Computed values

formula	symmetry	case	method	remark	result	measured
GaTaO4	Pnc2, #30	ISPIN = 1	DFT-r2SCAN	-	calculated direct band gap 4.19 eV	-
Sn2GeAs4	I-42m, #121	-	r2SCAN+rVV10	-	volume 26.4 Å3/atom	-
HfSnMoTe6	P1, #1	-	r2SCAN+rVV10	-	volume 30.2 Å3/atom	-
Sc2HfNbSi2	P-4m2, #115	-	DFT-r2SCAN	the magnetic order is undecided	site magnetic moment (max.) 0.08 μB; μ_0M_s 0.03 T; abs(P(E_F)) 20 %; lowest energy among non-FM spin configurations, referenced to FM 1 meV per magnetic atom	-
MgTi14O25	P1, #1	-	r2SCAN+U	-	formation enthalpy -3.23 eV per atom	-
InGaS3	P6_1, #169	-	DFT-HSE06	-	calculated band gap E_g 3.21 eV	band gap 2.73 eV (imaging spectroscopic ellipsometry)
LuScOsAu	P4/nmm, #129	-	DFT-r2SCAN	-	magnetic moment per atom 0.00 μB per atom	-
NaBiCu2F8	I422, #97	double counting: following, bands: r2scan, kelvin: 600	r2SCAN+DMFT at 600 K, paramagnetic	-	maximum persistent local magnetic moment along one axis in the paramagnetic state (DMFT) 0.94 μB; largest equal-time local moment ⟨m_z²⟩^(1/2) from dynamical mean-field theory (DMFT) 0.97 μB	-